Computed values

Calculations on 2H-silver (initial structure: hcp) with GGA-PBE yield a density ρ of 10.04 g/cm3, an average distance from each atom to its closest neighbor of 2.916 angstrom, a lattice parameter a of 2.916 angstrom, a lattice parameter c of 4.845 angstrom and a smallest separation between any silver atom and another atom of 2.916 angstrom. Experiment gives it a = 2.93, c = 4.79 Å (diffraction). Experiment gives Ag (Fm-3m) a density of 10.5 g/cm³ (bulk).
Calculations on CoHf2 (#225) with GGA-PBEsol yield a density ρ of 12.11 g/cm3, an average distance from each atom to its closest neighbor of 2.645 angstrom, a lattice parameter a of 6.109 angstrom and an average distance from the Hf site to its 4 nearest neighbors of 2.645 angstrom.
Calculations on BiGaO3 (#140) with r²SCAN yield a density ρ of 9.426 g/cm3, an average distance from each atom to its closest neighbor of 2.061 angstrom, a lattice parameter a of 5.418 angstrom, a lattice parameter c of 7.843 angstrom and an average distance from the Ga site to its 6 nearest neighbors of 1.967 angstrom.
With GGA-PBEsol, we obtain for δ-TiH2 (Fm-3m) a density ρ of 3.953 g/cm3, an average distance from each atom to its closest neighbor of 1.895 angstrom, a lattice parameter a of 4.376 angstrom and an average distance from the Ti site to its 8 nearest neighbors of 1.895 angstrom. As measured, TiH2 (Fm-3m) has a density of 3.75 g/cm³ (fcc) and a = 4.475 Å (cubic, 300 K).
With GGA-PBE, we obtain for Co4IrSi10 (#139) a density ρ of 5.883 g/cm3, an average distance from each atom to its closest neighbor of 2.328 angstrom, a lattice parameter a of 3.807 angstrom, a lattice parameter c of 27.61 angstrom and an average distance from the Ir site to its 8 nearest neighbors of 2.476 angstrom.
Calculations on Pb4GeSn3 (Cm) with r²SCAN yield a density ρ of 7.080 g/cm3, an average distance from each atom to its closest neighbor of 2.807 angstrom, a lattice parameter a of 9.423 angstrom, a unit-cell edge length b of 9.436 angstrom, a lattice parameter c of 6.635 angstrom and a conventional-cell β of 90.30 degrees.
With GGA-PBEsol, we obtain for CeLi2P2 (#129) a density ρ of 4.348 g/cm3, an average distance from each atom to its closest neighbor of 2.496 angstrom, a lattice parameter a of 4.111 angstrom, a lattice parameter c of 9.757 angstrom and an average distance from the Li site to the atoms in its nearest-neighbour shell of 2.418 angstrom. In experiments on CeLi2P2 (anti-Ce2O2S (La2O3) type, P-3m1), the density is 3.41 g/cm³.
Calculations on BaCaTi2O6 (Imm2) with GGA-PBEsol yield a density ρ of 5.004 g/cm3, an average distance from each atom to its closest neighbor of 2.020 angstrom, a lattice parameter a of 5.559 angstrom, a unit-cell edge length b of 7.802 angstrom, a lattice parameter c of 5.648 angstrom and an average distance from the Ca site to its 12 nearest neighbors of 2.809 angstrom.
Calculations on H2CdSnO4 (Pm) with GGA-PBEsol yield a density ρ of 6.116 g/cm3, an average distance from each atom to its closest neighbor of 1.425 angstrom, a lattice parameter a of 4.637 angstrom, a unit-cell edge length b of 3.263 angstrom, a lattice parameter c of 5.337 angstrom and a conventional-cell β of 92.40 degrees.
With GGA-PBEsol, we obtain for In2AlNSb2 (Imm2) a density ρ of 5.824 g/cm3, an average distance from each atom to its closest neighbor of 2.412 angstrom, a lattice parameter a of 3.262 angstrom, a unit-cell edge length b of 4.513 angstrom, a lattice parameter c of 19.92 angstrom and an average distance from the N site to its 4 nearest neighbors of 2.107 angstrom.
With GGA-PBEsol, we obtain for cubic double perovskite MoO6Sr2Zn (under biaxial strain of +0.75% in the (110) plane) a density ρ of 5.753 g/cm3, an average distance from each atom to its closest neighbor of 2.098 angstrom, a smallest first-neighbour distance of oxygen of 1.908 angstrom, a longest O–neighbour distance in the first coordination sphere of 2.072 angstrom and a perpendicular strain ε_⊥ along the (110) normal of -0.620 %.
With GGA-PBEsol, we obtain for rock-salt InSe (Fm-3m) a density ρ of 6.557 g/cm3, an average distance from each atom to its closest neighbor of 2.906 angstrom, a lattice parameter a of 5.812 angstrom and a smallest separation between any indium atom and another atom of 2.906 angstrom. As measured, InSe (rhombohedral, R3m) has a density of 5.53 g/cm³.
Calculations on Al2O6PbSn (#155) with GGA-PBEsol yield a density ρ of 7.433 g/cm3, an average distance from each atom to its closest neighbor of 1.976 angstrom, a lattice parameter a of 5.295 angstrom, a lattice parameter c of 13.14 angstrom and an average distance from the Pb site to its 12 nearest neighbors of 2.692 angstrom.
With GGA-PBE, we obtain for bismuth scandate (BiScO3) (#161) a density ρ of 7.103 g/cm3, an average distance from each atom to its closest neighbor of 2.120 angstrom, a lattice parameter a of 5.783 angstrom, a lattice parameter c of 14.62 angstrom and an average distance from the Bi site to its 6 nearest neighbors of 2.422 angstrom.
With PBE+D3(BJ), we obtain for NbSe2TaTe2 (#156) a density ρ of 8.083 g/cm3, an average distance from each atom to its closest neighbor of 2.658 angstrom, a lattice parameter a of 3.531 angstrom, a lattice parameter c of 13.07 angstrom and an average distance from the Ta site to its 6 nearest neighbors of 2.695 angstrom.
Calculations on Cs2CuScCl6 (P-3m1) with GGA-PBEsol yield a density ρ of 3.634 g/cm3, an average distance from each atom to its closest neighbor of 2.707 angstrom, a lattice parameter a of 7.218 angstrom, a lattice parameter c of 5.946 angstrom and an average distance from the Sc site to its 6 nearest neighbors of 2.477 angstrom.
With r²SCAN, we obtain for molybdenum diboride (MoB2) (#194) a density ρ of 7.117 g/cm3, an average distance from each atom to its closest neighbor of 1.936 angstrom, a lattice parameter a of 3.015 angstrom, a lattice parameter c of 13.94 angstrom and an average distance from the Mo site to its 10 nearest neighbors of 2.340 angstrom. In the lab, MoB2 (phase not stated) shows a density of 8 g/cm³.
With GGA-PBE, we obtain for MoO6Te (#123) a density ρ of 4.790 g/cm3, an average distance from each atom to its closest neighbor of 1.901 angstrom, a lattice parameter a of 5.390 angstrom, a lattice parameter c of 3.812 angstrom and an average distance from the Te site to its 6 nearest neighbors of 1.911 angstrom.
Calculations on MnZn (#221) with GGA-PBE (remark: not the ground state) yield a density ρ of 7.456 g/cm3, an average distance from each atom to its closest neighbor of 2.592 angstrom, a lattice parameter a of 2.992 angstrom and an average distance from the Mn site to its 8 nearest neighbors of 2.592 angstrom. In experiments on it, a = 3.07 Å (diffraction).
Calculations on BeCdSeTe (#156) with GGA-PBEsol yield a density ρ of 5.452 g/cm3, an average distance from each atom to its closest neighbor of 2.458 angstrom, a lattice parameter a of 4.063 angstrom, a lattice parameter c of 6.987 angstrom and an average distance from the Be site to its 4 nearest neighbors of 2.417 angstrom.
Calculations on Cu3S4Zn (#99) with rev-vdW-DF2 yield a density ρ of 4.171 g/cm3, an average distance from each atom to its closest neighbor of 2.314 angstrom, a lattice parameter a of 6.399 angstrom, a lattice parameter c of 3.736 angstrom and an average distance from the Zn site to its 8 nearest neighbors of 2.926 angstrom.
Calculations on Al2HfO6Sr (#123) with r²SCAN yield a density ρ of 6.959 g/cm3, an average distance from each atom to its closest neighbor of 1.971 angstrom, a lattice parameter a of 3.674 angstrom, a lattice parameter c of 7.353 angstrom and an average distance from the Hf site to its 12 nearest neighbors of 2.487 angstrom.
Calculations on S3SeTaW (#156) with rev-vdW-DF2 yield a density ρ of 7.756 g/cm3, an average distance from each atom to its closest neighbor of 2.467 angstrom, a lattice parameter a of 3.279 angstrom, a lattice parameter c of 12.42 angstrom and an average distance from the Ta site to its 6 nearest neighbors of 2.467 angstrom.
With GGA-PBE, we obtain for Hf4Si8Ta3Zr (#25) a density ρ of 9.577 g/cm3, an average distance from each atom to its closest neighbor of 2.668 angstrom, a lattice parameter a of 3.763 angstrom, a unit-cell edge length b of 7.597 angstrom, a lattice parameter c of 9.537 angstrom and an average distance from the Zr site to its 10 nearest neighbors of 2.930 angstrom.